Computed values

When the Ge_Bi defect (3-fold site) in alpha-Bi2SeO5 in Aem2, No. 39 (1 of 8 replaced) is calculated with rev-vdW-DF2, the net spin moment of the cell is 1.001 μB and the largest spin moment on one atom is 0.327 μB.

We ran LDA on the neutral V_Cd defect (site 2 of 2) in a sheet of Cd2AsPSe6 (30-atom host supercell) (remark: doubtful) and found that its net spin moment of the cell is 0.001 μB.

We ran PBE on a slab model of the (110) surface of CuAu (~10 Å thick, outermost Au replaced by Ir) and found that its work function is 5.25 eV.

We ran PBE on the (100) surface of SrCaTi2O6 in I-42m (5.4 Å film) and found that its electron affinity is 2.12 eV.

When bulk Cd0.5Zn0.5Se (alloy, F-43m) is measured, the band gap is 2.1 eV (experimental value quoted from Adachi's 2009 compilation). We ran HSE06@PBE on a (11-20) slab of ordered Cd0.5Zn0.5Se in R3m, No. 160 (4.1-Å-thick slab) and found that its calculated band gap is 3.01 eV.

We ran optB88-vdW on RhSn in P213 and found that its density of states within about 0.2 eV of the Fermi level is 0.287 states/eV per atom.

Experiment gives bulk Cu2O (Pn-3m) a band gap of 2.0 eV (0 K). When a (111) slab of cuprite (Cu2O) (4.9-Å-thick slab) is calculated with r²SCAN, the calculated band gap is 0.97 eV.

We ran PET-OMat-S (machine-learned potential) on the neutral Ga_As defect in CuAu-ordered GaP0.5As0.5 (32-atom cell, chemical potentials of the pure elements) and found that its formation energy is 2.04 eV.

When Al3Ga5N3Sb4As in P3m1, No. 156 is calculated with LDA, the density of states within about 0.4 eV of the Fermi level is 0.243 states/eV per atom.

We ran PBEsol on Ti2LaKO6 in I-42m, No. 121 and found that its volume is 11.7 Å³/atom.

We ran SevenNet-l3i5 (machine-learned potential) on Hf substituting for Nb in TaNbC2 in P4/mmm (1 in 8) and found that its substitution energy is -1.23 eV.

When MgCd2Zn3O6 in P31m is calculated with PBEsol, the hole mass (harmonic mean over directions) is 0.399 m_e, the shear modulus (Hill average) is 30.59 GPa, the Young's modulus (Hill average) is 84.75 GPa, the highest zone-centre vibration of the computed cell is 567.1 cm⁻¹, the energy of mixing from CdZnO2 and MgZnO2 in the P3m1 structure is -6.363 meV/atom and the Poisson's ratio (Hill average) is 0.385.

When a (11-20) slab of AgCo in P-6m2, No. 187 (5.3-Å-thick slab) is calculated with r²SCAN, the net magnetic moment is 0.95 μB/atom.

When the neutral Cu_i defect in Ge2Si in I-4m2, No. 119 (30-atom host supercell) is calculated with PBE, the largest shift of a host atom is 0.038 Å.

When the Cd_Ge defect in Ni2Ge in P63/mmc, No. 194 (25% Cd substitution) is calculated with SCAN, the density of states within about 0.4 eV of the Fermi level is 0.635 states/eV per atom.

We ran LDA on Ni3Ga in Pm-3m and found that its density of states within about 0.4 eV of the Fermi level is 1.029 states/eV per atom and its largest spin moment on one atom is 0.000 μB.